Simulation summary

Within r2SCAN+D3(BJ)-ATM, orthorhombic BiISe (space group Cmc2<sub>1</sub>) is found to have an average volume per atom of 35 Å³/atom. As measured, BiISe (Pnma) has a volume of 32.34 Å³/atom (293 K, diffraction).

tetragonal Al<sub>3</sub>Ni<sub>2</sub> (space group I4/mmm) was studied in MACE-MPA-0 (machine-learned potential), where its average volume per atom equals 13 Å³/atom.